When the (001) surface of germanium (Ge) (4.3 Å film, hydrogen-capped) is calculated with PET-OMat-S (machine-learned potential), the E_surf with the bulk solid and H₂ molecules as reference states is 0.455 J m-2. We ran DFT (PBE) on a neutral missing N atom (site 2 of 6) in monoclinic Al₂GaN₃ (space group Cm) (36-atom cell) and found that its M_tot per cell is 1 μB and its max. atomic spin moment ms is 0.067 μB. When monoclinic Si₄TaTi₂Zr (space group Pm) is calculated with revTPSS, the DOS within ~0.4 eV of EF is 0.407 states/eV per atom. When Al incorporated on the Ge sublattice (site 1 of 3) in monoclinic Ge₃N₈Sn₃ (space group Pm) (1 in 6) is calculated with DFT (PBE), the computed widest band gap in the vicinity of the Fermi level is 0.758 eV and the computed energy gap between occupied and unoccupied states is 0.000 eV. When a sheet of HfSeTe (space group P3m1) (4 layers) is calculated with PBE+D3(BJ) (remark: doubtful), the workfunction is 4.8 eV. We ran WC on monoclinic STaTe₃W (space group Pm) and found that its ΔEf is -0.3 eV atom⁻¹. We ran DFT (PBE) on a neutral O vacancy (next to 2 Re) in ReTcO6 (space group P4/mmm) (32-atom cell) and found that its DOS within ~0.4 eV of EF is 0.322 states/eV per atom. When the (001) surface of palladium (Pd) (21.3 Å film) is calculated with DFT (PBE), the DOS within ~0.2 eV of EF is 2.157 states/eV per atom. When P incorporated on the Se sublattice (next to 4 Zn) in monoclinic Cd₂Se₃Te₂Zn₃ (space group Cm) (1 in 9) is calculated with DFT (PBEsol), the lattice parameter a is 7.238 angstrom, the b lattice parameter is 4.181 angstrom, the length of lattice vector c is 17.69 angstrom, the average distance from the dopant site to its 4 nearest neighbors is 2.328 angstrom and the per-atom volume change ΔV/V0 is -1.366 %. We ran EAM (force field) on the (001) surface of monoclinic MoTi (space group P2₁/m) (10.1 Å film) and found that its surface energy is 1.7 J m-2. When rhombohedral BFO (space group R3c) is calculated with WC, the max. atomic spin moment ms is 3.707 μB. As measured, BiFeO3 (R3c) has an ordered moment of 3.8 μB (for Fe, approximate). We ran DFT (PBE) on the (112̄0) surface of delafossite CoO₂Pt (4.3 Å film) and found that its workfunction is 4.8 eV. When a neutral missing O atom (site 1 of 8) in monoclinic HfO₈Ti₂Zr (space group Cm) (36-atom cell) is calculated with DFT (PBEsol) (remark: doubtful: the moment doesn't fit the electron count, so bands are partly filled on this k-mesh), the M_tot per cell is 0.518 μB and the max. atomic spin moment ms is 0.077 μB. We ran PET-OMat-S (machine-learned potential) on the (100) surface of orthorhombic N₂TaW (space group Imm2) (7.3 Å film) and found that its surface energy is 2.2 J m-2. We ran HSEsol on a 2D sheet of Pt₂S₄Se₃Sn₂Te and found that its computed energy band gap is 1.1 eV. When O substituting for As (next to 2 Al, 2 Ga and 2 Sc) in ScGaAl2As4 (space group I4/mmm) (1 in 16) is calculated with DFT (PBEsol), the lattice parameter a is 5.315 angstrom, the length of lattice vector c is 10.64 angstrom, the average distance from the dopant site to its 6 nearest neighbors is 2.416 angstrom and the per-atom volume change ΔV/V0 is -1.254 %. When a 2D sheet of trigonal HfSTe (space group P3m1) (2 layers) is calculated with PBE+D3(BJ), the cleavage energy is 0.5 J m-2. We ran HSE06@PBE on the (010) surface of monoclinic digallium tritelluride (Ga₂Te₃) (space group Cc) (19.3 Å film) and found that its computed lowest direct band-gap energy E_dir is 1.574 eV. We ran DFT (PBEsol) on rhombohedral ReRu (space group R3̄m) and found that its ΔEf is 0.0 eV atom⁻¹. When the (110) surface of PbBi (space group P4/mmm) (12.5 Å film) is calculated with r2SCAN meta-GGA, the computed energy band gap is 0.0 eV. We ran r2SCAN meta-GGA on the (112̄0) surface of hexagonal BCSc (space group P6₃/mmc) (5.8 Å film) and found that its DOS within ~0.2 eV of EF is 0.376 states/eV per atom. We ran EAM (force field) on orthorhombic Mo₂Ta₃W (space group Amm2) and found that its G_Hill is 95.24 GPa, its E_VRH is 251.7 GPa and its ν (Hill average) is 0.321. We ran DFT (PBEsol) on the (101̄0) surface of trigonal AuCuSn₂ (space group P3̄m1) (7.3 Å film) and found that its surface energy is 0.9 J m-2. When FeSi-type osmium monosilicide is calculated with DFT (PBE), the computed energy band gap is 0.5 eV. Experiment gives it a band gap of 0.34 eV (cubic FeSi type, 300 K). We ran PBE0 on monoclinic GeO₈Si₂Sn (space group C2) and found that its computed energy band gap is 5.5 eV. When neutral Cu at an interstitial site in orthorhombic AlAs₃Ba₃ (space group Cmce) (28-atom cell) is calculated with r2SCAN meta-GGA, the computed widest band gap in the vicinity of the Fermi level is 0.947 eV and the computed energy gap between occupied and unoccupied states is 0.000 eV. We ran r2SCAN meta-GGA on a neutral Se vacancy (site 2 of 2) in Pb4SSe2Te (space group Pmm2) (32-atom cell, from the pure elements) (remark: doubtful: it includes the strain energy of another functional's geometry) and found that its E_f is 2.4 eV. We ran CHGNet 0.3.0 (machine-learned potential) on SrTiO3 (space group P4mm) and found that its mean atomic volume is 12 Å3/atom. As measured, SrTiO3 (Pm-3m) has a volume of 11.91 Å³/atom (diffraction). We ran DFT (PBE) on the (001) surface of Nb5CN4 (space group I4/m) (8.8 Å film) and found that its ⟨dNN⟩ is 2.160 angstrom, its vertical distance between the film's topmost and bottommost nuclei is 7.181 angstrom and its shortest interatomic distance d_min is 2.107 angstrom. When the (11-20) surface of HfSiC2 (space group R3m) (8.3 Å film) is calculated with DFT (PBE), the valence band maximum below the vacuum level is 3.8 eV. We ran DFT (PBEsol) on Ga substituting for Fe in FeCo3 (space group P-6m2) (1 in 9) and found that its DOS within ~0.4 eV of EF is 1.162 states/eV per atom, its degree of spin polarisation around EF is -29.89 %, its M_tot per cell is 58.75 μB and its max. atomic spin moment ms is 2.200 μB. We ran DFT-LDA on the (110) surface of VNbN2 (space group Cmc21) (11.8 Å film) (remark: doubtful: it includes the strain energy of another functional's geometry) and found that its surface energy is 3.5 J m-2.